Computed values

CoPt2Ni2Si4(11-20) surface (P3m1), 7.8 Å film by BEEF-vdW => calculated bandgap energy 0.00 eV
Al2BP3 (Imm2) by DFT (r2SCAN) => calculated bandgap energy 1.20 eV
MgZrN2, (001) film, about 11 Å thick ({11-20} on the underlying hexagonal axes), with Cu for the outermost Mg by DFT (r2SCAN) => calculated bandgap energy 0.00 eV
Ti3Sn2N5(100) surface (C2/m), 5.0 Å film by DFT (PBEsol) => calculated bandgap energy 0.00 eV
PtNiCu3 (Imm2) by hybrid DFT (HSE06) => calculated bandgap energy 0.00 eV
ErTl (Pm-3m) by HLE17 => calculated bandgap energy 0.00 eV
CaCuAs(11-20) surface (P-6m2), 8.1 Å film by hybrid DFT (HSE06) => calculated bandgap energy 0.48 eV
Sc3PdGaSn (I4/mmm) by OFR2 => calculated bandgap energy 0.00 eV
TiCoAl (Cmcm) by HSE12s => calculated bandgap energy 0.00 eV
ceria (cerium(IV) oxide) (Fm-3m), (111) surface plane, 9.3 Å film by HISS => calculated bandgap energy 4.21 eV [experimental value: bulk CeO2 (fluorite, Fm-3m): band gap = 3.2 eV (single crystal, UV-visible absorption)]
NaCuZrTe3(001) surface (Pnma), 10.8 Å film by HISS => calculated bandgap energy 1.17 eV
Ti4CrGa3(100) surface (I4/mmm), 8.5 Å film by hybrid DFT (HSE06) => calculated bandgap energy 0.00 eV